Computed values

trigonal PtAuIn2 (#164) by HSE06 → C13 67.67 GPa, C33 239.2 GPa, C44 32.87 GPa, Poisson's ratio (Voigt–Reuss–Hill average) 0.404
tetragonal BaPbO3, biaxially strained by +2% in the (100) plane by r²SCAN → softest optical mode frequency at q = 0 (negative if unstable) -47.11 cm⁻¹
cubic LiPd2Sn (#225) by BEEF-vdW → softest optical mode frequency at q = 0 (negative if unstable) 109.8 cm⁻¹
Ba2AlNbO6 (Fm-3m), +3% uniaxial strain along [111], other dimensions held by PBEsol → strain energy 11.41 meV per atom, stress along the uniaxial loading direction (positive for tension) 9.474 GPa
orthorhombic MgCdInBi (#47), uniaxial strain ε = -0.8% along [001] by r²SCAN → softest optical mode frequency at q = 0 (negative if unstable) -40.91 cm⁻¹
NbPt (P4/mmm) by r²SCAN → cell volume per atom 16.1 Å^3/atom
orthorhombic CsHO (#36), biaxially strained by +1.5% in the (001) plane by r²SCAN → strain energy 0.736 meV per atom, avg. in-plane stress (+ = tension) 0.433 GPa
Ga2N (P63mc) by r2SCAN+SOC → average DOS within approximately ±0.2 eV of the Fermi level 0.139 states/eV per atom
trigonal SrMn2Sb2 (#164), biaxially strained by -1% in the (0001) plane by r2SCAN+SOC (remark: not the ground state) → net magnetization 1.72 Bohr magnetons per atom
monoclinic As2STeSe (#10) by rVV10 → Voigt–Reuss–Hill shear modulus 23.44 GPa, Young's modulus E in the Hill approximation 58.68 GPa, Poisson's ratio (Voigt–Reuss–Hill average) 0.252, speed of sound (longitudinal, polycrystalline) 3.706 km/s, transverse wave speed c_T in a polycrystalline solid 2.134 km/s
tetragonal LiAlSe2 (#115) by r2SCAN50 → calculated minimum direct energy gap 6.021 eV [observed: LiAlSe2 (Pna21): band gap = 3.6 eV (powder, optical band gap)]
TiRuTe (F-43m), on the lattice of TiFeTe by r²SCAN → mean nearest-neighbour (NN) spacing 2.530 Å, mean distance between the ruthenium site and the 8 closest atoms 2.530 Å
orthorhombic Rb2P2SO5 (#44) by SevenNet-l3i5 (machine-learned potential) → cell volume per atom 22.3 Å^3/atom
trigonal CaAl2Ge2O8 (#147) by PET-OMat-S (machine-learned potential) → C44 30.32 GPa, Poisson's ratio (Voigt–Reuss–Hill average) 0.306, speed of sound (longitudinal, polycrystalline) 6.554 km/s, transverse wave speed c_T in a polycrystalline solid 3.468 km/s, Debye temperature (elastic) 476.9 K
NiAs-type PdTe, biaxially strained by +2.4% in the (10-10) plane, cell otherwise fixed by PBEsol → average DOS within approximately ±0.2 eV of the Fermi level 0.528 states/eV per atom, average electron speed at the Fermi level 5.681 10⁵ m/s, isotropically averaged Drude plasma energy 5.764 eV, direction-averaged ρλ 10.62 10⁻¹⁶ Ω m², strain energy 17.35 meV per atom, avg. in-plane stress (+ = tension) 5.171 GPa
Ba2PdO4 (Cmmm) by B3LYP+SOC → calculated E_gap 1.97 eV